Relaxed structures from a DFT study of interstitial Pd in InSb (F-43m)

They can include metastable forms and reference structures, such as a clean host or a free molecule. Learned potentials proposed many of the starting structures, and made any amorphous part.

A periodic cell (In27PdSb27, charge +1, atomic moments summing to 0.6 μB), relaxed in r2SCAN+rVV10 with forces of up to 0.28 eV/Å left:
55
Lattice="9.7811 0 -9.7811 0 9.7811 -9.7811 9.7811 9.7811 0" pbc="T T T"
Sb 11.418 11.412 -17.988
Sb 14.653 14.695 -17.992
Sb 17.924 17.949 -17.972
In 16.289 13.092 -16.35
In 19.55 16.333 -16.333
Sb 11.402 8.177 -14.711
Sb 8.136 11.422 -14.71
Sb 14.642 11.466 -14.728
Sb 11.411 14.651 -14.738
Sb 17.923 14.694 -14.712
Sb 14.655 17.946 -14.718
In 9.783 3.324 -13.065
In 9.772 9.805 -13.083
In 16.294 16.333 -13.093
In 16.233 9.961 -12.968
In 13.066 13.093 -13.03
Sb 8.139 8.17 -11.463
Sb 4.888 11.426 -11.46
Sb 11.376 11.46 -11.456
Sb 8.138 14.693 -11.474
Sb 11.408 17.953 -11.453
Sb 11.43 4.923 -11.448
Sb 14.644 8.192 -11.426
Sb 17.956 11.494 -11.387
Sb 14.69 14.717 -11.421
In 6.562 3.372 -9.751
In 9.814 6.584 -9.844
In 6.515 9.797 -9.83
In 13.082 9.939 -9.819
In 9.758 13.093 -9.809
In 13.03 16.339 -9.811
Sb 4.885 8.177 -8.193
Sb 11.398 8.244 -8.235
Sb 8.127 11.43 -8.194
Sb 11.395 14.705 -8.188
Sb 8.224 4.992 -8.125
Sb 14.705 11.489 -8.144
In 9.782 3.238 -6.566
In 13.031 6.592 -6.607
In 3.254 9.798 -6.557
In 16.298 9.791 -6.554
In 6.502 6.571 -6.537
In 9.718 9.882 -6.482
In 13.011 13.088 -6.546
Pd 10.196 7.104 -6.059
Sb 4.875 4.915 -4.928
Sb 11.405 11.448 -4.901
Sb 8.018 8.223 -4.848
In 6.505 3.285 -3.312
In 3.261 6.565 -3.304
In 9.765 6.585 -3.298
In 13.036 9.798 -3.304
In 3.26 3.271 -0.05
In 6.519 6.561 -0.049
In 9.778 9.79 -0.036

A periodic cell (In27PdSb27, charge +2), relaxed in HSE06:
55
Lattice="9.7811 0 -9.7811 0 9.7811 -9.7811 9.7811 9.7811 0" pbc="T T T"
Sb 11.434 11.367 -17.939
Sb 14.694 14.612 -17.921
Sb 17.933 17.881 -17.943
In 9.829 12.977 -16.27
In 13.064 16.238 -16.298
In 16.317 19.495 -16.284
Sb 11.384 8.107 -14.724
Sb 14.679 11.347 -14.674
Sb 8.147 11.36 -14.679
Sb 11.431 14.621 -14.659
Sb 17.929 14.6 -14.683
Sb 14.667 17.874 -14.669
In 9.776 9.738 -13.06
In 13.052 12.984 -13.052
In 16.3 16.24 -13.072
In 13.012 6.59 -13.038
In 3.29 9.742 -13.024
In 6.554 12.979 -12.998
In 9.8 16.248 -13.029
Sb 11.427 4.836 -11.419
Sb 8.12 8.104 -11.446
Sb 14.703 8.107 -11.394
Sb 17.952 11.332 -11.418
Sb 4.896 11.363 -11.392
Sb 11.396 11.362 -11.436
Sb 8.169 14.621 -11.398
Sb 14.657 14.631 -11.44
Sb 11.411 17.895 -11.415
In 16.34 13.054 -9.861
In 9.808 6.58 -9.831
In 0.018 9.742 -9.759
In 6.532 9.746 -9.781
In 13.014 9.75 -9.82
In 3.279 13.017 -9.771
In 9.776 12.978 -9.781
In 6.531 16.242 -9.77
In 13.039 16.262 -9.793
Sb 8.239 4.805 -8.161
Sb 4.877 8.108 -8.174
Sb 11.386 14.633 -8.18
Sb 11.441 8.1 -8.132
Sb 8.161 11.341 -8.148
Sb 14.688 11.32 -8.136
Pd 5.833 3.906 -7.228
In 6.507 6.537 -6.549
In 9.781 9.722 -6.524
In 3.268 9.752 -6.527
In 6.528 12.971 -6.524
In 12.966 13.057 -6.497
In 9.752 16.242 -6.537
Sb 8.161 8.067 -4.886
Sb 11.417 11.325 -4.881
Sb 4.886 4.803 -4.818
In 6.528 9.735 -3.274
In 9.791 13.018 -3.266

A periodic cell (In27PdSb27, charge +1, net moment 1 μB), relaxed in HSE06:
55
Lattice="9.7811 0 -9.7811 0 9.7811 -9.7811 9.7811 9.7811 0" pbc="T T T"
Sb 17.952 17.886 -17.953
Sb 11.43 11.383 -17.949
Sb 14.668 14.652 -17.948
In 16.291 13.057 -16.287
Sb 11.413 8.144 -14.666
Sb 8.155 11.405 -14.671
Sb 14.674 11.391 -14.67
Sb 11.352 14.654 -14.661
Sb 17.948 14.655 -14.667
Sb 14.677 17.983 -14.681
Pd 13.795 15.535 -13.788
In 6.575 6.543 -13.054
In 9.783 9.781 -13.047
In 13.039 12.987 -13.026
Sb 11.411 4.888 -11.411
Sb 14.667 8.142 -11.413
Sb 8.146 8.161 -11.392
Sb 4.894 11.412 -11.415
Sb 11.388 11.402 -11.385
Sb 17.949 11.383 -11.432
Sb 8.146 14.665 -11.42
Sb 11.421 17.921 -11.419
Sb 14.666 14.66 -11.344
In 6.577 3.228 -9.783
In 3.261 6.547 -9.756
In 9.785 6.524 -9.786
In 6.514 9.801 -9.77
In 13.049 9.778 -9.78
In 9.772 13.068 -9.768
In 9.794 19.55 -9.793
Sb 8.154 4.892 -8.151
Sb 14.673 11.404 -8.156
Sb 4.9 8.155 -8.138
Sb 11.392 8.157 -8.146
Sb 8.146 11.421 -8.143
Sb 11.421 14.666 -8.144
In 6.584 0.008 -6.582
In 9.786 3.228 -6.572
In 13.055 6.536 -6.573
In 3.272 3.263 -6.518
In 0.016 6.513 -6.509
In 6.521 6.519 -6.517
In 3.265 9.775 -6.512
In 9.774 9.799 -6.512
Sb 4.891 4.889 -4.89
Sb 8.143 8.152 -4.897
Sb 11.416 11.413 -4.895
In 3.258 0.022 -3.256
In 0.017 3.26 -3.261
In 6.519 3.264 -3.268
In 3.26 6.519 -3.259
In 9.765 6.543 -3.258
In 6.516 9.771 -3.263
In 3.26 3.259 -0.015
In 6.511 6.512 -0.014

A periodic cell (In27PdSb27), relaxed in HSE06 with forces of up to 0.10 eV/Å left:
55
Lattice="9.7811 0 -9.7811 0 9.7811 -9.7811 9.7811 9.7811 0" pbc="T T T"
Sb 17.952 17.907 -17.954
Sb 11.428 11.393 -17.947
Sb 14.677 14.667 -17.949
In 16.289 13.053 -16.285
In 16.339 19.55 -16.341
Sb 11.413 8.15 -14.67
Sb 8.149 11.402 -14.675
Sb 14.675 11.396 -14.668
Sb 11.357 14.666 -14.676
Sb 17.946 14.669 -14.673
Sb 14.667 17.983 -14.679
Pd 13.812 15.529 -13.803
In 6.562 6.525 -13.04
In 9.786 9.784 -13.042
In 6.524 13.038 -13.044
In 13.051 13.001 -13.031
Sb 11.409 4.891 -11.408
Sb 14.67 8.15 -11.412
Sb 8.149 8.164 -11.405
Sb 4.893 11.414 -11.414
Sb 11.402 11.42 -11.401
Sb 17.946 11.395 -11.428
Sb 8.15 14.67 -11.415
Sb 11.423 17.92 -11.422
Sb 14.679 14.684 -11.347
In 6.556 3.226 -9.78
In 3.257 6.534 -9.759
In 9.78 6.525 -9.779
In 6.519 9.79 -9.773
In 13.043 9.78 -9.783
In 9.774 13.051 -9.77
In 9.797 19.548 -9.797
Sb 8.153 4.891 -8.154
Sb 14.673 11.406 -8.152
Sb 4.898 8.156 -8.143
Sb 11.406 8.159 -8.149
Sb 8.145 11.421 -8.139
Sb 11.415 14.671 -8.145
In 9.776 3.22 -6.558
In 13.038 6.511 -6.564
In 3.267 3.258 -6.519
In 0.012 6.511 -6.516
In 6.523 6.517 -6.518
In 3.268 9.773 -6.513
In 9.78 9.786 -6.514
Sb 4.892 4.89 -4.889
Sb 8.15 8.151 -4.893
Sb 11.414 11.416 -4.892
In 3.258 0.01 -3.256
In 0.01 3.26 -3.265
In 3.26 6.516 -3.257
In 9.774 6.525 -3.258
In 6.52 9.769 -3.264
In 3.266 3.26 -0.007
In 6.518 6.511 -0.013

A periodic cell (In27PdSb27, charge +4), relaxed in HSE06:
55
Lattice="9.7811 0 -9.7811 0 9.7811 -9.7811 9.7811 9.7811 0" pbc="T T T"
Sb 11.447 11.428 -17.904
Sb 14.654 14.666 -17.947
Sb 17.899 17.894 -17.935
In 9.772 6.542 -16.291
In 13.013 9.758 -16.286
In 16.247 13.039 -16.317
Sb 11.395 8.128 -14.666
Sb 14.655 11.38 -14.688
Sb 17.896 14.64 -14.7
Sb 11.395 14.678 -14.661
Sb 14.607 17.872 -14.741
Sb 8.158 11.424 -14.624
In 9.775 9.758 -13.054
In 12.961 12.961 -13.101
In 9.778 3.274 -13.02
In 6.612 6.536 -12.988
In 13.023 6.519 -13.046
In 16.251 9.765 -13.041
Pd 13.663 16.952 -12.403
Sb 14.587 14.587 -11.485
Sb 11.321 17.881 -11.464
Sb 11.401 4.885 -11.421
Sb 14.637 8.136 -11.42
Sb 8.161 8.165 -11.367
Sb 4.906 11.435 -11.38
Sb 11.368 11.379 -11.406
Sb 17.897 11.396 -11.449
Sb 8.112 14.668 -11.405
In 13.023 3.287 -9.796
In 9.785 6.507 -9.797
In 16.26 6.53 -9.803
In 6.514 9.8 -9.775
In 13.016 9.765 -9.811
In 9.748 13.044 -9.816
In 9.74 0.096 -9.674
In 6.574 3.26 -9.687
In 3.281 6.56 -9.664
Sb 11.369 8.158 -8.173
Sb 14.608 11.389 -8.16
Sb 11.368 14.645 -8.168
Sb 8.165 4.916 -8.12
Sb 4.918 8.172 -8.117
Sb 8.136 11.427 -8.145
In 12.965 6.495 -6.6
In 6.581 0.088 -6.527
In 3.261 3.279 -6.507
In 9.774 3.264 -6.516
In 6.495 6.507 -6.503
In 9.74 9.772 -6.542
Sb 4.864 4.887 -4.883
Sb 8.103 8.163 -4.908
Sb 11.367 11.386 -4.921
In 6.497 3.287 -3.27
In 9.679 6.498 -3.318
In 3.264 0.108 -3.212

A periodic cell (In27PdSb27, charge +3, net moment 1 μB), relaxed in HSE06:
55
Lattice="9.7811 0 -9.7811 0 9.7811 -9.7811 9.7811 9.7811 0" pbc="T T T"
Sb 11.445 11.422 -17.9
Sb 14.665 14.668 -17.943
Sb 17.902 17.914 -17.936
In 9.756 6.543 -16.297
In 13.023 9.755 -16.281
In 16.257 13.037 -16.31
Sb 11.396 8.12 -14.668
Sb 14.66 11.38 -14.681
Sb 17.899 14.641 -14.688
Sb 11.396 14.669 -14.669
Sb 14.627 17.897 -14.745
Sb 8.161 11.416 -14.628
In 12.977 12.978 -13.088
In 9.772 3.273 -13.027
In 6.579 6.563 -13.026
In 9.78 9.753 -13.045
In 16.264 9.765 -13.038
Pd 13.68 16.973 -12.369
Sb 14.6 14.597 -11.461
Sb 11.404 4.875 -11.415
Sb 14.64 8.133 -11.423
Sb 8.159 8.153 -11.375
Sb 4.902 11.42 -11.381
Sb 11.376 11.381 -11.408
Sb 17.892 11.408 -11.44
Sb 8.112 14.665 -11.409
Sb 11.303 17.901 -11.443
In 13.032 3.282 -9.783
In 9.786 6.505 -9.79
In 16.271 6.536 -9.798
In 6.514 9.785 -9.767
In 13.019 9.764 -9.806
In 9.744 13.036 -9.813
In 9.743 0.109 -9.703
In 6.549 3.285 -9.722
In 3.233 6.57 -9.698
Sb 11.379 8.151 -8.169
Sb 14.614 11.405 -8.172
Sb 11.36 14.641 -8.165
Sb 8.159 4.905 -8.126
Sb 4.9 8.153 -8.127
Sb 8.136 11.416 -8.142
In 12.985 6.498 -6.582
In 6.56 0.106 -6.537
In 3.244 3.274 -6.517
In 9.771 3.263 -6.515
In 6.492 6.505 -6.506
In 9.745 9.766 -6.537
Sb 4.864 4.873 -4.889
Sb 8.106 8.151 -4.907
Sb 11.37 11.385 -4.912
In 6.497 3.276 -3.264
In 3.244 6.508 -3.264
In 9.697 6.495 -3.309
In 3.261 0.094 -3.227

A periodic cell (In27PdSb27, charge +2, net moment 2 μB), relaxed in HSE06:
55
Lattice="9.7811 0 -9.7811 0 9.7811 -9.7811 9.7811 9.7811 0" pbc="T T T"
Sb 11.429 11.373 -17.942
Sb 14.69 14.614 -17.924
Sb 17.943 17.873 -17.942
In 9.838 12.98 -16.264
In 13.068 16.239 -16.301
In 16.337 19.473 -16.271
Sb 11.384 8.116 -14.728
Sb 8.15 11.371 -14.681
Sb 14.681 11.352 -14.68
Sb 11.437 14.632 -14.661
Sb 17.931 14.603 -14.684
Sb 14.673 17.869 -14.666
In 9.771 9.728 -13.059
In 13.049 12.975 -13.06
In 16.303 16.228 -13.065
In 12.984 6.566 -13.037
In 3.294 9.733 -13.027
In 6.562 12.982 -12.992
In 9.807 16.242 -13.021
Sb 11.425 4.834 -11.417
Sb 8.107 8.114 -11.447
Sb 14.703 8.1 -11.406
Sb 17.96 11.349 -11.405
Sb 4.893 11.37 -11.402
Sb 11.384 11.374 -11.445
Sb 8.169 14.631 -11.394
Sb 14.644 14.627 -11.443
Sb 11.416 17.898 -11.415
In 9.804 6.561 -9.857
In 16.303 13.03 -9.859
In 0.02 9.736 -9.756
In 6.523 9.749 -9.78
In 12.994 9.741 -9.846
In 3.279 13.012 -9.772
In 9.767 12.973 -9.777
In 6.526 16.242 -9.765
In 13.04 16.257 -9.789
Sb 4.873 8.117 -8.178
Sb 11.388 14.627 -8.188
Sb 8.235 4.832 -8.134
Sb 11.433 8.097 -8.131
Sb 8.153 11.348 -8.147
Sb 14.698 11.296 -8.123
Pd 5.836 3.912 -7.222
In 6.517 6.553 -6.542
In 9.787 9.736 -6.529
In 3.268 9.752 -6.529
In 6.526 12.977 -6.523
In 12.971 13.025 -6.532
In 9.763 16.232 -6.531
Sb 8.182 8.088 -4.867
Sb 11.427 11.344 -4.871
Sb 4.912 4.828 -4.821
In 6.524 9.744 -3.267
In 9.787 13.014 -3.266

A periodic cell (In27PdSb27, charge +2), relaxed in DD-RSH-CAM:
55
Lattice="9.7811 0 -9.7811 0 9.7811 -9.7811 9.7811 9.7811 0" pbc="T T T"
Sb 11.434 11.368 -17.938
Sb 14.694 14.611 -17.921
Sb 17.932 17.883 -17.942
In 9.825 12.981 -16.273
In 13.064 16.24 -16.299
In 16.311 19.5 -16.289
Sb 11.384 8.104 -14.723
Sb 14.679 11.345 -14.673
Sb 8.145 11.36 -14.68
Sb 11.431 14.621 -14.66
Sb 17.931 14.598 -14.682
Sb 14.668 17.875 -14.67
In 9.775 9.738 -13.061
In 13.052 12.984 -13.051
In 16.299 16.239 -13.072
In 13.015 6.586 -13.039
In 3.29 9.744 -13.025
In 6.551 12.984 -13.002
In 9.8 16.25 -13.029
Sb 11.426 4.84 -11.42
Sb 8.121 8.102 -11.446
Sb 14.701 8.106 -11.394
Sb 17.952 11.333 -11.418
Sb 4.897 11.364 -11.391
Sb 11.396 11.36 -11.436
Sb 8.169 14.62 -11.398
Sb 14.658 14.628 -11.437
Sb 11.411 17.895 -11.415
In 16.339 13.049 -9.855
In 9.806 6.574 -9.827
In 0.017 9.744 -9.759
In 6.532 9.745 -9.781
In 13.016 9.75 -9.818
In 3.276 13.02 -9.774
In 9.777 12.977 -9.781
In 6.531 16.244 -9.771
In 13.039 16.262 -9.793
Sb 8.237 4.814 -8.161
Sb 4.879 8.105 -8.172
Sb 11.388 14.63 -8.179
Sb 11.441 8.099 -8.134
Sb 8.163 11.339 -8.146
Sb 14.681 11.322 -8.143
Pd 5.837 3.904 -7.225
In 6.511 6.534 -6.546
In 9.784 9.721 -6.521
In 3.267 9.751 -6.527
In 6.528 12.971 -6.523
In 12.972 13.053 -6.498
In 9.752 16.241 -6.538
Sb 8.161 8.067 -4.885
Sb 11.417 11.326 -4.882
Sb 4.886 4.812 -4.82
In 6.53 9.734 -3.272
In 9.794 13.015 -3.264

A periodic cell (In27PdSb27, charge +1, net moment 1 μB), relaxed in DD-RSH-CAM:
55
Lattice="9.7811 0 -9.7811 0 9.7811 -9.7811 9.7811 9.7811 0" pbc="T T T"
Sb 17.952 17.887 -17.953
Sb 11.429 11.383 -17.948
Sb 14.667 14.654 -17.946
In 16.291 13.058 -16.287
Sb 11.412 8.145 -14.666
Sb 8.154 11.403 -14.673
Sb 14.672 11.394 -14.668
Sb 11.355 14.651 -14.668
Sb 17.946 14.657 -14.665
Sb 14.681 17.981 -14.685
Pd 13.795 15.538 -13.787
In 6.571 6.544 -13.049
In 9.782 9.783 -13.045
In 13.037 12.992 -13.023
Sb 11.41 4.888 -11.41
Sb 14.666 8.143 -11.412
Sb 8.148 8.162 -11.392
Sb 4.894 11.411 -11.416
Sb 11.388 11.401 -11.386
Sb 17.949 11.384 -11.431
Sb 8.146 14.665 -11.42
Sb 11.422 17.919 -11.42
Sb 14.674 14.659 -11.347
In 6.574 3.23 -9.782
In 3.264 6.543 -9.76
In 9.784 6.525 -9.784
In 6.515 9.801 -9.77
In 13.047 9.78 -9.779
In 9.773 13.068 -9.769
In 9.794 19.549 -9.794
Sb 8.154 4.889 -8.152
Sb 14.675 11.402 -8.156
Sb 4.9 8.154 -8.138
Sb 11.392 8.158 -8.148
Sb 8.146 11.421 -8.143
Sb 11.422 14.666 -8.144
In 6.58 0.007 -6.578
In 9.784 3.229 -6.569
In 13.049 6.537 -6.57
In 3.273 3.262 -6.52
In 0.015 6.513 -6.51
In 6.522 6.518 -6.518
In 3.265 9.776 -6.512
In 9.774 9.799 -6.513
Sb 4.891 4.888 -4.89
Sb 8.144 8.151 -4.897
Sb 11.417 11.412 -4.895
In 3.26 0.019 -3.259
In 0.016 3.26 -3.261
In 6.521 3.263 -3.269
In 3.26 6.52 -3.259
In 9.768 6.538 -3.261
In 6.516 9.772 -3.263
In 3.26 3.259 -0.014
In 6.511 6.512 -0.013

A periodic cell (In27PdSb27), relaxed in DD-RSH-CAM:
55
Lattice="9.7811 0 -9.7811 0 9.7811 -9.7811 9.7811 9.7811 0" pbc="T T T"
Sb 17.953 17.904 -17.954
Sb 11.429 11.391 -17.948
Sb 14.67 14.67 -17.943
In 16.289 13.055 -16.284
In 16.345 19.554 -16.345
Sb 11.413 8.151 -14.669
Sb 8.151 11.402 -14.676
Sb 14.67 11.402 -14.664
Sb 11.355 14.655 -14.688
Sb 17.942 14.674 -14.667
Sb 14.682 17.985 -14.69
Pd 13.806 15.535 -13.798
In 6.563 6.536 -13.029
In 9.785 9.784 -13.042
In 13.038 13.002 -13.022
Sb 11.409 4.891 -11.409
Sb 8.155 8.17 -11.398
Sb 14.669 8.15 -11.412
Sb 4.893 11.413 -11.415
Sb 11.396 11.412 -11.395
Sb 17.949 11.392 -11.429
Sb 8.148 14.669 -11.417
Sb 11.424 17.919 -11.424
Sb 14.692 14.668 -11.347
In 6.562 3.221 -9.775
In 3.263 6.526 -9.765
In 9.779 6.524 -9.78
In 6.517 9.793 -9.771
In 13.043 9.782 -9.782
In 9.773 13.054 -9.769
In 9.798 19.546 -9.797
Sb 8.154 4.889 -8.153
Sb 11.397 8.166 -8.155
Sb 14.675 11.403 -8.152
Sb 4.896 8.152 -8.144
Sb 8.143 11.423 -8.139
Sb 11.417 14.669 -8.144
In 9.775 3.219 -6.56
In 13.027 6.525 -6.563
In 3.269 3.257 -6.52
In 0.012 6.512 -6.513
In 6.524 6.516 -6.519
In 3.269 9.774 -6.513
In 9.776 9.791 -6.513
Sb 4.891 4.889 -4.889
Sb 8.151 8.148 -4.893
Sb 11.415 11.415 -4.892
In 3.263 0.007 -3.262
In 0.009 3.262 -3.265
In 6.524 3.256 -3.266
In 3.26 6.518 -3.258
In 9.776 6.519 -3.263
In 6.52 9.77 -3.266
In 3.266 3.26 -0.008
In 6.517 6.511 -0.012

A periodic cell (In27PdSb27, charge +4), relaxed in DD-RSH-CAM with forces of up to 0.15 eV/Å left:
55
Lattice="9.7811 0 -9.7811 0 9.7811 -9.7811 9.7811 9.7811 0" pbc="T T T"
Sb 11.451 11.43 -17.904
Sb 14.658 14.668 -17.945
Sb 17.898 17.898 -17.935
In 9.764 6.534 -16.29
In 13.016 9.758 -16.283
In 16.251 13.039 -16.318
Sb 11.391 8.124 -14.67
Sb 14.659 11.378 -14.686
Sb 17.892 14.639 -14.696
Sb 11.41 14.685 -14.65
Sb 14.631 17.892 -14.736
Sb 8.165 11.427 -14.631
In 9.774 9.758 -13.053
In 12.983 12.973 -13.083
In 9.782 3.269 -13.033
In 6.588 6.533 -12.993
In 13.02 6.521 -13.047
In 16.253 9.764 -13.039
Pd 13.594 16.902 -12.454
Sb 17.898 11.397 -11.451
Sb 14.602 14.588 -11.458
Sb 11.399 4.881 -11.424
Sb 14.633 8.134 -11.418
Sb 8.153 8.161 -11.374
Sb 4.906 11.429 -11.387
Sb 11.368 11.379 -11.409
Sb 8.112 14.666 -11.405
Sb 11.314 17.897 -11.432
In 13.029 3.29 -9.8
In 9.78 6.508 -9.801
In 16.263 6.535 -9.804
In 6.514 9.799 -9.774
In 13.009 9.766 -9.808
In 9.75 13.045 -9.816
In 9.737 0.1 -9.676
In 6.569 3.26 -9.698
In 3.27 6.556 -9.675
Sb 11.367 8.152 -8.171
Sb 14.609 11.39 -8.165
Sb 11.366 14.643 -8.166
Sb 8.163 4.912 -8.121
Sb 4.913 8.168 -8.122
Sb 8.135 11.425 -8.149
In 12.987 6.516 -6.586
In 6.574 0.091 -6.53
In 3.26 3.28 -6.506
In 9.784 3.276 -6.515
In 6.496 6.515 -6.503
In 9.737 9.775 -6.544
Sb 4.865 4.889 -4.884
Sb 8.108 8.16 -4.901
Sb 11.375 11.379 -4.923
In 6.498 3.286 -3.274
In 9.696 6.51 -3.299
In 3.26 0.086 -3.211

A periodic cell (In27PdSb27, charge +3, net moment 1 μB), relaxed in DD-RSH-CAM:
55
Lattice="9.7811 0 -9.7811 0 9.7811 -9.7811 9.7811 9.7811 0" pbc="T T T"
Sb 11.444 11.421 -17.9
Sb 14.665 14.669 -17.943
Sb 17.902 17.918 -17.936
In 13.024 9.754 -16.282
In 16.258 13.039 -16.309
In 19.535 16.321 -16.299
Sb 11.394 8.118 -14.669
Sb 14.659 11.38 -14.681
Sb 17.899 14.642 -14.687
Sb 11.397 14.67 -14.668
Sb 14.632 17.904 -14.744
Sb 8.161 11.415 -14.629
In 12.982 12.982 -13.083
In 9.771 3.272 -13.03
In 6.573 6.56 -13.027
In 9.778 9.752 -13.045
In 16.266 9.767 -13.037
Pd 13.675 16.97 -12.373
Sb 14.605 14.6 -11.455
Sb 11.404 4.873 -11.416
Sb 14.64 8.132 -11.423
Sb 8.156 8.15 -11.376
Sb 4.9 11.417 -11.383
Sb 11.376 11.381 -11.408
Sb 17.892 11.408 -11.436
Sb 8.113 14.665 -11.409
Sb 11.304 17.908 -11.439
In 13.034 3.282 -9.783
In 9.785 6.505 -9.79
In 16.273 6.538 -9.797
In 6.514 9.785 -9.767
In 13.02 9.766 -9.805
In 9.745 13.038 -9.812
In 9.746 0.104 -9.707
In 6.545 3.287 -9.726
In 3.23 6.568 -9.704
Sb 11.38 8.15 -8.169
Sb 14.617 11.405 -8.172
Sb 11.36 14.642 -8.165
Sb 8.158 4.903 -8.127
Sb 4.898 8.15 -8.13
Sb 8.136 11.416 -8.142
In 12.989 6.503 -6.577
In 6.556 0.101 -6.535
In 9.773 3.264 -6.513
In 6.491 6.505 -6.507
In 9.746 9.767 -6.536
In 13.022 13.054 -6.519
Sb 4.863 4.87 -4.89
Sb 8.106 8.15 -4.907
Sb 11.37 11.386 -4.912
In 6.497 3.275 -3.264
In 3.244 6.508 -3.265
In 9.701 6.5 -3.305
In 3.258 0.089 -3.23

A periodic cell (In27PdSb27, charge +2, net moment 2 μB), relaxed in DD-RSH-CAM:
55
Lattice="9.7811 0 -9.7811 0 9.7811 -9.7811 9.7811 9.7811 0" pbc="T T T"
Sb 11.429 11.374 -17.941
Sb 14.69 14.613 -17.924
Sb 17.942 17.873 -17.942
In 9.834 12.985 -16.268
In 13.067 16.24 -16.302
In 16.333 19.478 -16.276
Sb 11.384 8.114 -14.728
Sb 8.149 11.372 -14.682
Sb 14.681 11.35 -14.679
Sb 11.436 14.631 -14.661
Sb 17.932 14.602 -14.683
Sb 14.674 17.869 -14.668
In 9.77 9.729 -13.06
In 13.049 12.975 -13.059
In 16.302 16.228 -13.064
In 12.988 6.563 -13.039
In 3.294 9.734 -13.028
In 6.559 12.987 -12.997
In 9.806 16.243 -13.022
Sb 11.424 4.838 -11.418
Sb 8.108 8.113 -11.446
Sb 14.701 8.1 -11.406
Sb 17.96 11.349 -11.406
Sb 4.894 11.371 -11.403
Sb 11.385 11.371 -11.445
Sb 8.169 14.63 -11.394
Sb 14.645 14.625 -11.44
Sb 11.416 17.898 -11.416
In 9.803 6.558 -9.853
In 16.307 13.028 -9.854
In 0.019 9.737 -9.757
In 6.522 9.748 -9.779
In 12.999 9.742 -9.842
In 3.277 13.014 -9.773
In 9.768 12.973 -9.777
In 6.525 16.244 -9.766
In 13.04 16.257 -9.788
Sb 4.875 8.114 -8.175
Sb 11.391 14.625 -8.186
Sb 8.234 4.837 -8.139
Sb 11.434 8.097 -8.133
Sb 8.154 11.346 -8.146
Sb 14.693 11.3 -8.129
Pd 5.839 3.909 -7.218
In 6.52 6.547 -6.539
In 9.788 9.734 -6.526
In 3.268 9.751 -6.529
In 6.526 12.977 -6.522
In 12.976 13.023 -6.528
In 9.764 16.231 -6.532
Sb 8.18 8.088 -4.867
Sb 11.426 11.343 -4.871
Sb 4.906 4.834 -4.822
In 6.527 9.743 -3.265
In 9.789 13.012 -3.265
